Calculated properties

[r2SCAN+D3(BJ)] PbH3Br (Cmc2_1, no. 36): formation energy per atom = 0.08 eV atom⁻¹
[WC] CuSrF6 (R-3m, no. 166) (remark: doubtful: the run may have ended in a false, metastable or unconverged electronic or spin state): electronic density of states near the Fermi level (within about 0.2 eV) = 0.591 states/eV per atom, max. atomic spin moment ms = 0.000 μB
[HSE06] SnZrNi2O6 (R3, no. 146), in the ferromagnetic phase: calculated E_gap = 4.37 eV
[r²SCAN] ordered Mg0.2Hg0.8S0.6Se0.4 (R3m, no. 160): calculated E_gap = 0.00 eV
[r²SCAN] SnNi6Sr2 (C2/m, no. 12): lattice parameter a = 9.549 angstrom, b lattice parameter = 5.557 angstrom, lattice parameter c = 5.879 angstrom, mass density = 7.110 g/cm3, average nearest-neighbor distance ⟨dNN⟩ = 2.521 angstrom, β (conventional cell) = 104.7 °
[rVV10] C28H20N2O2S2 (P21/c), at 1 GPa: V/N = 9.3 Å³ per atom; vs expt.: C28H20N2O2S2 (P21/c) at ambient pressure: volume = 10.08 Å³/atom (123 K, diffraction)
[HSE06+D3] oxygen (P4_2/mnm, no. 136), at p = 1.5 GPa (remark: doubtful: two programs disagree under rVV10): lattice parameter a = 4.326 angstrom, average nearest-neighbor distance ⟨dNN⟩ = 1.208 angstrom, minimum first-shell coordination distance d_min of O = 1.208 angstrom, distance from O to its farthest first-shell neighbor = 1.208 angstrom, volumetric strain = -17.87 %
[HSE06+D3] C8H20Cu2I2N4S4 (P-1, no. 2), +0.75% biaxial strain parallel to (010): calculated smallest direct gap = 3.317 eV